DFT results

In experiments on GaCo (Pm-3m), the volume is 11.98 Å³/atom (diffraction). r²SCAN predicts that B2 GaCo (Pm-3m, no. 221) has a volume of 11.7 Å³/atom. PET-MAD, by classical dynamics predicts that KCu3S2 (C2/m) (element: Cu, temperature: 600, vacancies: 0) (remark: an upper limit) has a log10 of Cu's tracer diffusion coefficient (or its upper limit) at 600 K in the perfect crystal, in dynamics under a universal potential of -7.90 cm²/s and a log10 of Cu's ionic conductivity (or its upper limit) at 600 K in the perfect crystal, in dynamics under a universal potential of -2.76 S/cm. r²SCAN predicts that AgPdHf (I4mm, no. 107) has a net moment of 0.00 μB/atom. the study of a defect (r²SCAN+rVV10, against HSE06's band edges) gives the point defect P_S in BeLi2S2 (P-4m2, no. 115) a defect's formation energy in mid-gap, under the growth that favours it of 0.92 eV. GGA-PBEsol gives LiCaHfPd (P4/nmm) an energy of formation of -0.36 eV/atom. r²SCAN+rVV10 predicts that a Pd3SrCsSb3(0 0 1) slab (C2/m, no. 12) has a surface energy of 0.15 J/m2. GGA-PBE gives AlB2-type YbB2 an energy of formation of -0.38 eV/atom. B3LYP-D3(BJ) predicts that B(SMe)3, 250 °C has a reaction energy on oxide of -0.53 eV.